MS0 predicts that a neutral Va<sub>Au</sub> center (next to 3 As) in Ba<sub>2</sub>Au<sub>2</sub>SnAs in P-6m2, no. 187 (24-atom host supercell) has a density of states within about 0.4 eV of the Fermi level of 0.533 states/eV per atom. As measured, Mn2V2O7 (alpha, triclinic, P-1) has an ordered moment of 5.19 μB (single crystal, for Mn, 4 K, single-crystal neutron diffraction refinement). HSE06 gives β-Mn2V2O7 in C2/m a largest spin moment on one atom of 4.383 μB.